Calculated properties

Ca₆Cd₂N in Fm3̄m
functional: r²SCAN
length of lattice vector a: 10.10 Å
theoretical density: 3.091 g cm⁻³
mean nearest-neighbor separation: 2.661 Å
smallest first-neighbour distance of calcium: 2.401 Å
longest Ca bond length in the first coordination shell: 2.401 Å

MnFe₂Pt₂Ni₅ in P4mm, -3.6% strain applied along the [001] axis
functional: PBEsol
length of lattice vector a: 2.659 Å
length of lattice vector c: 16.72 Å
theoretical density: 11.95 g cm⁻³
mean nearest-neighbor separation: 2.480 Å
smallest first-neighbour distance of iron: 2.433 Å
longest Fe bond length in the first coordination shell: 2.659 Å

L10 FePt in P4/mmm, at a pressure of 2 GPa
functional: PBEsol
length of lattice vector a: 2.676 Å
length of lattice vector c: 3.710 Å
theoretical density: 15.69 g cm⁻³
mean nearest-neighbor separation: 2.650 Å
smallest first-neighbour distance of iron: 2.650 Å
longest Fe bond length in the first coordination shell: 2.676 Å
experimental value: FePt (CuAu type (L1_0), P4/mmm) at ambient pressure: a = 2.719, c = 3.722 Å (primitive tetragonal cell, c/a = 1.369); FePt (tetraferroplatinum, tetragonal, P4/mmm) at ambient pressure: density 15.16 g/cm³

BaBiBS₄ in C2/m
functional: r²SCAN
length of lattice vector a: 15.14 Å
lattice constant b: 6.267 Å
length of lattice vector c: 7.671 Å
theoretical density: 4.517 g cm⁻³
mean nearest-neighbor separation: 2.207 Å
lattice parameter β (conventional cell): 101.3 deg
experimental value: a = 14.989, b = 6.246, c = 7.559 Å (single crystal, 293 K, single-crystal diffraction, on the paper's own axes)

SnGeO₃ in R3̄, +1% strain applied along the [112̄0] axis
functional: r²SCAN+rVV10
length of lattice vector a: 4.933 Å
length of lattice vector c: 20.66 Å
theoretical density: 5.441 g cm⁻³
mean nearest-neighbor separation: 1.938 Å
smallest first-neighbour distance of oxygen: 1.887 Å
longest O bond length in the first coordination shell: 1.899 Å

Cd₂PtSn in Cmc2₁, +1% strain applied along the [001] axis
functional: r²SCAN
length of lattice vector a: 3.964 Å
lattice constant b: 9.817 Å
length of lattice vector c: 8.666 Å
theoretical density: 10.61 g cm⁻³
mean nearest-neighbor separation: 2.777 Å
smallest first-neighbour distance of cadmium: 2.816 Å

YGe₃ in Cmcm, at a pressure of 2 GPa
functional: r²SCAN
length of lattice vector a: 3.980 Å
lattice constant b: 20.91 Å
length of lattice vector c: 3.879 Å
theoretical density: 6.312 g cm⁻³
mean nearest-neighbor separation: 2.590 Å

Ba₂HfOS₃ in Immm
functional: r²SCAN
length of lattice vector a: 4.128 Å
lattice constant b: 5.031 Å
length of lattice vector c: 16.26 Å
theoretical density: 5.560 g cm⁻³
mean nearest-neighbor separation: 2.590 Å

RbLi₃S₂ in C2/m, (100) in-plane biaxial strain of +2.25%
functional: HSE06
length of lattice vector a: 15.91 Å
lattice constant b: 4.239 Å
length of lattice vector c: 8.444 Å
theoretical density: 2.216 g cm⁻³
mean nearest-neighbor separation: 2.524 Å
smallest first-neighbour distance of lithium: 2.301 Å

Ag2CuIn in P3m1, at 16 GPa
functional: r²SCAN
length of lattice vector a: 2.852 Å
length of lattice vector c: 8.749 Å
theoretical density: 10.62 g cm⁻³
mean nearest-neighbor separation: 2.667 Å
smallest first-neighbour distance of indium: 2.670 Å
longest In bond length in the first coordination shell: 2.887 Å

Cu₂HgSnSSe₃ in Cm, -1% strain applied along the [001] axis
functional: r²SCAN
length of lattice vector a: 8.204 Å
lattice constant b: 8.240 Å
length of lattice vector c: 6.910 Å
theoretical density: 6.251 g cm⁻³
mean nearest-neighbor separation: 2.397 Å
smallest first-neighbour distance of tin: 2.465 Å

GeP₂ in Pa3̄
functional: r²SCAN
length of lattice vector a: 5.956 Å
theoretical density: 4.230 g cm⁻³
mean nearest-neighbor separation: 2.252 Å

FePd2Se2 in Ibam
functional: PBEsol
length of lattice vector a: 5.856 Å
lattice constant b: 10.43 Å
length of lattice vector c: 5.008 Å
theoretical density: 9.264 g cm⁻³
mean nearest-neighbor separation: 2.362 Å
smallest first-neighbour distance of iron: 2.290 Å
experimental value: a = 5.96, b = 10.576, c = 5.078 Å (single crystal, 295 K, single-crystal X-ray diffraction, on the paper's own axes)

Mn2Fe3Pt2Ni in Pmm2, at 9 GPa
functional: r²SCAN
remark: not the ground state
length of lattice vector a: 3.513 Å
lattice constant b: 5.374 Å
length of lattice vector c: 5.455 Å
theoretical density: 11.71 g cm⁻³
mean nearest-neighbor separation: 2.584 Å
smallest first-neighbour distance of iron: 2.575 Å

LaLuO₃ in P3m1, +1.5% strain applied along the [112̄0] axis
functional: PBEsol
length of lattice vector a: 3.727 Å
length of lattice vector c: 5.871 Å
theoretical density: 8.395 g cm⁻³
mean nearest-neighbor separation: 2.265 Å
smallest first-neighbour distance of oxygen: 2.142 Å
longest O bond length in the first coordination shell: 3.095 Å

WSi₂ in Pnma, (001) in-plane biaxial strain of -1.6%
functional: r²SCAN
length of lattice vector a: 5.973 Å
lattice constant b: 3.287 Å
length of lattice vector c: 8.413 Å
theoretical density: 9.652 g cm⁻³
mean nearest-neighbor separation: 2.473 Å
smallest first-neighbour distance of silicon: 2.385 Å
experimental value: unstrained WSi2 (tetragonal MoSi2 type, I4/mmm): density 9.88 g/cm³